Calculated properties

YAlCO [P63mc] | HSE06 | calculated minimum vertical gap between the valence and conduction bands: 3.11 eV | calculated E$_{g}$^SOC: 2.20 eV
Sn$_{3}$ZrF$_{10}$ [Cmcm] | HSE06 | calculated minimum vertical gap between the valence and conduction bands: 5.15 eV | calculated E$_{g}$^SOC: 5.09 eV | calculated smallest same-k valence-to-conduction gap with SOC: 5.12 eV
C$_{12}$H$_{20}$Cl$_{2}$N$_{2}$O$_{2}$Pd [P2$_{1}$] | r2SCAN+rVV10 | calculated minimum vertical gap between the valence and conduction bands: 2.53 eV
olivine-type nickel(III) phosphate | HSE06 | calculated minimum vertical gap between the valence and conduction bands: 0.18 eV
VMn$_{2}$O$_{9}$ [P2$_{1}$] | HSE06 | calculated minimum vertical gap between the valence and conduction bands: 2.10 eV
Mn2NbTe3 [P21/m] | HSE06 | calculated minimum vertical gap between the valence and conduction bands: 1.32 eV
C$_{6}$H$_{16}$Cl$_{6}$N$_{4}$O$_{4}$Re [P$\bar{1}$] | HSE06 | calculated minimum vertical gap between the valence and conduction bands: 3.50 eV
UAgBa$_{2}$O$_{6}$ [C2/m] | HSE06 | calculated minimum vertical gap between the valence and conduction bands: 1.89 eV | calculated E$_{g}$^SOC: 1.71 eV
CsAuBr2 [R-3m, No. 166] | HSE06 | calculated minimum vertical gap between the valence and conduction bands: 5.02 eV | calculated E$_{g}$^SOC: 4.19 eV | calculated smallest same-k valence-to-conduction gap with SOC: 4.73 eV
Tl3PbBr5 [P41] | HSE06 | calculated minimum vertical gap between the valence and conduction bands: 3.50 eV | calculated E$_{g}$^SOC: 2.91 eV | calculated smallest same-k valence-to-conduction gap with SOC: 2.91 eV
BaTl$_{2}$Te$_{2}$ [R$\bar{3}$m] | HSE06 | calculated minimum vertical gap between the valence and conduction bands: 2.22 eV | calculated E$_{g}$^SOC: 1.56 eV | calculated smallest same-k valence-to-conduction gap with SOC: 1.56 eV
NiLi$_{4}$GeO$_{6}$ [C2] | r2SCAN+U | calculated minimum vertical gap between the valence and conduction bands: 2.30 eV
Ba10N5ICl4 [R-3m] | HSE06 | calculated minimum vertical gap between the valence and conduction bands: 1.90 eV | calculated E$_{g}$^SOC: 1.88 eV | calculated smallest same-k valence-to-conduction gap with SOC: 1.88 eV
InCaLiN$_{2}$ [P2$_{1}$/c] | HSE06 | calculated minimum vertical gap between the valence and conduction bands: 2.06 eV | calculated E$_{g}$^SOC: 2.06 eV
MnTlAsI$_{6}$ [P312] | HSE06 | calculated minimum vertical gap between the valence and conduction bands: 2.42 eV | calculated E$_{g}$^SOC: 2.13 eV
Rh$_{2}$CuO$_{6}$ [Pmn2$_{1}$] | HSE06 | calculated minimum vertical gap between the valence and conduction bands: 0.83 eV
KNiSO$_{4}$F [Pna2$_{1}$] | HSE06 | calculated minimum vertical gap between the valence and conduction bands: 5.74 eV
Ca3Hf3MoN8 [R-3m] | HSE06 | calculated minimum vertical gap between the valence and conduction bands: 1.11 eV | calculated E$_{g}$^SOC: 1.06 eV | calculated smallest same-k valence-to-conduction gap with SOC: 1.06 eV
Rb<sub>2</sub>LiGeBr<sub>5</sub> [Cmc2<sub>1</sub>] | HSE06 | calculated minimum vertical gap between the valence and conduction bands: 3.53 eV | calculated E$_{g}$^SOC: 3.21 eV
KIBr [C2/m] | HSE06 | calculated minimum vertical gap between the valence and conduction bands: 2.83 eV | calculated E$_{g}$^SOC: 2.66 eV | calculated smallest same-k valence-to-conduction gap with SOC: 2.67 eV
NaCu3TiTe4 [P-43m] | HSE06 | calculated minimum vertical gap between the valence and conduction bands: 2.15 eV | calculated E$_{g}$^SOC: 1.84 eV | calculated smallest same-k valence-to-conduction gap with SOC: 2.15 eV
C12H8Br2MnN4 [Pnnm] | HSE06 | calculated minimum vertical gap between the valence and conduction bands: 2.82 eV
Sr$_{2}$P$_{2}$S$_{6}$ [P2$_{1}$/c] | HSE06 | calculated minimum vertical gap between the valence and conduction bands: 4.27 eV | calculated E$_{g}$^SOC: 4.26 eV
BaLi$_{2}$Br$_{4}$ [I$\bar{4}$2d] | HSE06 | calculated minimum vertical gap between the valence and conduction bands: 5.77 eV | calculated E$_{g}$^SOC: 5.64 eV | calculated smallest same-k valence-to-conduction gap with SOC: 5.64 eV
Cr$_{3}$TiP$_{6}$O$_{24}$ [P1] | HSE06 | calculated minimum vertical gap between the valence and conduction bands: 1.18 eV
WTe2 [P-6m2] | HSE06 | calculated minimum vertical gap between the valence and conduction bands: 1.45 eV | calculated E$_{g}$^SOC: 0.97 eV | calculated smallest same-k valence-to-conduction gap with SOC: 1.02 eV; vs experiment: WTe2 (1T' monolayer, Pmn21): band gap 0.06 eV (monolayer, film, doped, ARPES)
C11H15NO3 [P-1] | r2SCAN+rVV10 | calculated minimum vertical gap between the valence and conduction bands: 3.58 eV
K$_{2}$RbIF$_{8}$ [I$\bar{4}$m2] | HSE06 | calculated minimum vertical gap between the valence and conduction bands: 5.61 eV | calculated E$_{g}$^SOC: 4.93 eV | calculated smallest same-k valence-to-conduction gap with SOC: 5.06 eV
C16H13N3O5S [P-1] | HSE06 | calculated minimum vertical gap between the valence and conduction bands: 3.20 eV | calculated E$_{g}$^SOC: 3.20 eV
K$_{2}$CoSe$_{2}$O$_{6}$ [C2/m] | HSE06 | calculated minimum vertical gap between the valence and conduction bands: 4.86 eV
NpSeF [P$\bar{6}$m2] | HSE06 | calculated minimum vertical gap between the valence and conduction bands: 1.42 eV
perovskite CrTlO$_{3}$ | HSE06 | calculated minimum vertical gap between the valence and conduction bands: 1.69 eV | calculated E$_{g}$^SOC: 1.41 eV